[PET-OMat-S (machine-learned potential)] rhombohedral V2TiZr2N5 [R3m]: volume = 10.3 A^3/atom
[r2SCAN] tetragonal In2SnTe [I-42d]: volume = 36.5 A^3/atom
[r2SCAN] orthorhombic SbGaO3 [Pnma]: volume = 11.5 A^3/atom
[PET-OMAD-S+D3(BJ) (machine-learned potential)] triclinic C3H7NO2 [P-1], 2 GPa: volume = 7.5 A^3/atom; vs experiment: C3H7NO2 (P-1) at ambient pressure: volume 9.91 Å³/atom (diffraction)
[r2SCAN] AgCrTe2 [Cm] (remark: not the ground state): volume = 26.2 A^3/atom
[PET-OMat-S (machine-learned potential)] tetragonal Rb2AgBr7 [I4/mmm]: volume = 38.3 A^3/atom
[MACE-MPA-0 (machine-learned potential)] orthorhombic Au2ScInS4 [P2221]: volume = 25.5 A^3/atom
[PBEsol] Hf4CuNi3Ge8 [I-42m]: volume = 15.6 A^3/atom
[PBEsol] rhombohedral Sb3Al2P3As2 [R3m]: volume = 26.4 A^3/atom
[rVV10] triclinic C10H24Cu2N4O8 [P-1], 2 GPa (remark: not the ground state; doubtful): volume = 7.8 A^3/atom; vs experiment: C10H24Cu2N4O8 (P-1) at ambient pressure: volume 8.57 Å³/atom (123 K, diffraction)
[HSE06] tetragonal SnTe3 [P4/nmm]: volume = 31.7 A^3/atom
[r2SCAN] trigonal In5AlP5Sb [P3m1]: volume = 26.2 A^3/atom
[PBEsol] tetragonal MgFeO2 [P4/mmm]: volume = 9.6 A^3/atom
[PET-MAD-S 1.6 (machine-learned potential)] Ru2Ni6Si3Ge [Pm], +1% biaxial strain in the (100) plane: volume = 11.7 A^3/atom
[MACE-MPA-0 (machine-learned potential)] La2NAs [P4/mmm]: volume = 24.5 A^3/atom
[HISS] monoclinic MoZrW2C4 [P2/m]: volume = 10.6 A^3/atom